First-principles data

1. AgNb (P4/nmm), +1% biaxial (001) strain at constant perpendicular cell length: GGA-PBEsol DOS near E_F (about ±0.2 eV) 0.799 states/eV per atom, mean Fermi speed 3.928 10⁵ m/s, strain energy per atom 3.531 meV atom⁻¹, ⟨σ_∥⟩ (tension positive) 3.377 GPa
2. NiTi₂Si₃ (C222): PET-OMat-S (machine-learned potential) mean atomic volume 13.8 Å^3/atom
3. SbVSe4 (P-6m2), +2% biaxial strain in the (0001) plane, other dimensions held: PBE+D3(BJ) DOS near E_F (about ±0.2 eV) 0.451 states/eV per atom, DOS spin polarization near E_F -5.44 %, highest spin magnetic moment among all atomic sites 1.047 μB, strain energy per atom 7.073 meV atom⁻¹, ⟨σ_∥⟩ (tension positive) 2.331 GPa
4. hexagonal germania: PBEsol+D3(BJ) mean atomic volume 13.1 Å^3/atom; vs experiment: volume = 13.53 Å³/atom (diffraction)
5. ordered Hf₀.₅Zr₂.₅Ti₂Si₃ (Amm2): GGA-PBEsol (remark: doubtful: it includes the strain energy of another functional's geometry) heat of formation -0.91 eV/atom
6. hexagonal close-packed zinc: LDA mean atomic volume 13.6 Å^3/atom; vs experiment: volume = 15.21 Å³/atom (diffraction)
7. Si₆CGe₅ (P3m1), -3% biaxial strain parallel to (0001): PET-MAD-S 1.6 (machine-learned potential) strain energy per atom 22.96 meV atom⁻¹, ⟨σ_∥⟩ (tension positive) -6.526 GPa
8. Cd₃SeTe₂ (C2), +3% biaxial strain parallel to (001): r2SCAN+D4 calculated smallest valence-to-conduction band gap at the same k-point 0.250 eV
9. Ni₃Pd₂Co (C2): GGA-PBEsol heat of formation 0.08 eV/atom
10. NbTaLaYO₈ (P2): MACE-MPA-0 (machine-learned potential) softest optical mode frequency at q = 0 (negative if unstable) 106.2 cm⁻¹
11. HfO2 (P42/nmc), +1.6% uniaxial strain along [100]: LDA calculated smallest valence-to-conduction band gap at the same k-point 4.622 eV; vs experiment: unstrained HfO2 (phase not stated): smallest direct gap = 5.9 eV
12. cubic barium chloride, uniaxial ε_[001] = +1.5%, ε_⊥ = 0: WC (remark: doubtful) average electron effective mass 0.41 m0
13. SnCaO₂S (P4/mmm): GGA-PBE (remark: doubtful) DOS near E_F (about ±0.2 eV) 0.057 states/eV per atom
14. ZnPtZr₄ (C2/m), uniaxial [100] strain of +1%: GGA-PBEsol mean atomic volume 19.6 Å^3/atom
15. SnZrS₃Se (P3m1), +0.75% biaxial strain parallel to (0001): HSE06@PBE calculated E_g 1.35 eV
16. BiSbTe₃, two-dimensional structure: r2SCAN+D3(BJ) calculated smallest valence-to-conduction band gap at the same k-point 1.181 eV
17. yttrium scandate (P2/m), +1% biaxial strain parallel to (001): PET-OMAD-S+D3(BJ) (machine-learned potential) strain energy per atom 1.066 meV atom⁻¹, ⟨σ_∥⟩ (tension positive) 1.441 GPa
18. Zn₃S₂Se (Cm): r²SCAN average electron effective mass 0.18 m0
19. gallium antimonide: GGA-PBEsol crystal density 5.572 g/cm3, average nearest-neighbor distance 2.646 Å, unit cell dimension a 6.111 Å, mean bond length between the Sb site and its 4 nearest neighbours 2.646 Å; vs experiment: density = 5.61 g/cm³ (cubic), a = 6.1 Å (300 K)
20. ordered In₀.₂Ga₀.₆Al₀.₂Sb (R3m), +2% biaxial strain parallel to (0001): GGA-PBE unit cell dimension a 4.549 Å, lattice constant c 54.05 Å, crystal density 4.937 g/cm3, average nearest-neighbor distance 2.717 Å, min. Ga–1NN distance 2.693 Å, largest Ga–ligand distance in the first coordination shell 2.755 Å
21. AsSbSe2Te (P2/m): PET-MAD-S 1.6+D3(BJ) (machine-learned potential) G_VRH 20.08 GPa, VRH-averaged elastic modulus E 50.96 GPa, polycrystalline Poisson's ratio ν (Hill average) 0.269
22. Si2GeO6 (C2): mBJ average electron effective mass 0.64 m0
23. Cu₂Zn (I4/mmm), +2% biaxial (001) strain at constant perpendicular cell length: GGA-PBE average nearest-neighbor distance 2.571 Å, min. Zn–1NN distance 2.590 Å, largest Zn–ligand distance in the first coordination shell 2.590 Å
24. MnCoTe₂ (P3̄m1): GGA-PBEsol magnetic moment per atom 0.73 Bohr magnetons per atom